Calculated properties

Within hybrid DFT (HSE06), MgIn2SiP4 (space group Pc) is found to have a calculated E$_{gap}$ of 2.02 eV.

I$_{4}$O$_{10}$ (space group P$\bar{1}$) was studied in r²SCAN+D4, where its calculated E$_{gap}$ equals 3.00 eV.

Within hybrid DFT (HSE06), α-LiAlSi$_{2}$O$_{6}$ is found to have a calculated E$_{gap}$ of 7.55 eV.

Within hybrid DFT (HSE06), NaScO$_{2}$ (space group Fd$\bar{3}$m) is found to have a calculated E$_{gap}$ of 5.38 eV.

Within hybrid DFT (HSE06), Tl$_{2}$CdF$_{4}$ (space group I4/mmm) is found to have a calculated E$_{gap}$ of 4.85 eV.

Tl$_{3}$CdF$_{5}$ (space group C2/m) was studied in r²SCAN+rVV10, where its calculated E$_{gap}$ equals 3.12 eV.

Within hybrid DFT (HSE06), Al$_{2}$TeSe$_{2}$ (space group I4$_{1}$md) is found to have a calculated E$_{gap}$ of 3.29 eV.

CaNbO$_{2}$N (space group I2$_{1}$2$_{1}$2$_{1}$) was studied in r²SCAN+rVV10, where its calculated E$_{gap}$ equals 1.17 eV. Experiment gives CaNbO2N (perovskite, Pnma) a band gap of 2.0 eV.

Within DFT (r2SCAN), Ba$_{4}$Bi$_{2}$I (space group I$\bar{4}$2d) is found to have a calculated E$_{gap}$ of 0.00 eV.

Within DFT (PBEsol), TlSe-type TlInTe$_{2}$ is found to have a calculated E$_{gap}$ of 0.16 eV. When it is measured, the band gap is 0.86 eV (indirect).

Within hybrid DFT (HSE06), NaCuSc2S4 (space group R3m) is found to have a calculated E$_{gap}$ of 1.92 eV.

TlPbLaSe6 (space group I422) was studied in hybrid DFT (HSE06), where its calculated E$_{gap}$ equals 0.79 eV.

Na$_{6}$BiAs (space group P$\bar{6}$m2) was studied in hybrid DFT (HSE06), where its calculated E$_{gap}$ equals 0.27 eV.

Within r²SCAN+rVV10, TlAg2I3 (space group P-4m2) is found to have a calculated E$_{gap}$ of 2.11 eV.

Within G0W0 with spin-orbit coupling, ordered CsCaBr$_{0.5}$Cl$_{2.5}$ (space group I4/mmm) is found to have a calculated E$_{gap}$ of 7.94 eV.

KCaBi (space group P-62m) was studied in hybrid DFT (HSE06), where its calculated E$_{gap}$ equals 0.61 eV.

CsPF$_{6}$ (space group R$\bar{3}$) was studied in DFT (r2SCAN), where its calculated E$_{gap}$ equals 8.58 eV.

Within DFT (r2SCAN), Fe$_{3}$W$_{7}$N$_{12}$ (space group C2/m) is found to have a calculated E$_{gap}$ of 0.00 eV.

Within hybrid DFT (HSE06), RbNbB2O6 (space group Pmn21) is found to have a calculated E$_{gap}$ of 5.01 eV.

Within hybrid DFT (HSE06), Sr$_{2}$PdO$_{3}$ (space group Immm) is found to have a calculated E$_{gap}$ of 2.04 eV.

Zn$_{3}$VSiN$_{5}$ (space group P2$_{1}$) was studied in DFT (r2SCAN), where its calculated E$_{gap}$ equals 2.32 eV.

sulvanite-type Cu$_{3}$TaS$_{4}$ (space group P$\bar{4}$3m) was studied in hybrid DFT (HSE06), where its calculated E$_{gap}$ equals 2.91 eV. Experiment gives it a band gap of 2.75 eV (powder, optical measurement).

Al$_{3}$MoO$_{6}$ (space group R$\bar{3}$) was studied in hybrid DFT (HSE06), where its calculated E$_{gap}$ equals 3.22 eV.

KNaO (space group Cmcm) was studied in r²SCAN+rVV10, where its calculated E$_{gap}$ equals 1.99 eV.